DFT results

With DFT-PBE, we obtain for TiO2 in Fd-3m (+2.25% biaxial strain in the (001) plane, other dimensions held) a mean electronic relative permittivity of 3.213, a long-wavelength refractive index (mean over directions) of 1.792 and a birefringence (extraordinary less ordinary index) of -0.022. In experiments on unstrained TiO2 (phase not stated), the refractive index is 2.7 (at 632 nm, 298 K). In experiments on unstrained TiO2 (rutile, P42/mnm), the electronic permittivity is 7.37 (weighted mean over directions) and the size of the birefringence is 0.287 (at 589 nm).

Calculations on copper diphosphide in No. 14 (ε = +2.4% along [010], all other strain components zero) with DFT-PBEsol (remark: doubtful) yield a mean electronic relative permittivity of 17.45 and a long-wavelength refractive index (mean over directions) of 4.178. Experiment gives CuP2 (monoclinic, P21/c) an electronic permittivity of 10.5 (film, 300 K, spectroscopic ellipsometry).

Calculations on MgCd₂Te₃ in No. 156 with DFT-PBE (remark: doubtful) yield a mean electronic relative permittivity of 7.600 and a long-wavelength refractive index (mean over directions) of 2.757.

Calculations on Cs₂Sn₂Cl₃Br₃ in No. 115 with DFT-PBE (remark: doubtful) yield a mean electronic relative permittivity of 4.854 and a long-wavelength refractive index (mean over directions) of 2.203.

Calculations on BiSc₂N₃ in No. 71 with DFT-PBE (remark: doubtful) yield a mean electronic relative permittivity of 13.80.

Calculations on silicon diselenide in No. 122 (at the lattice parameters of SiS₂) with DFT-PBEsol (remark: doubtful) yield a mean electronic relative permittivity of 8.464 and a long-wavelength refractive index (mean over directions) of 2.909.

Calculations on wurtzite AlN in P63mc (+2.4% uniaxial strain along [11-20], other dimensions held) with DFT-PBE yield a mean electronic relative permittivity of 4.572. As measured, unstrained AlN (P63mc) has an electronic permittivity of 4.6.

Calculations on AgTlI₂ in No. 140 (biaxially strained by -1% in the (001) plane) with DFT-PBEsol (remark: doubtful) yield a mean electronic relative permittivity of 7.330 and a long-wavelength refractive index (mean over directions) of 2.707.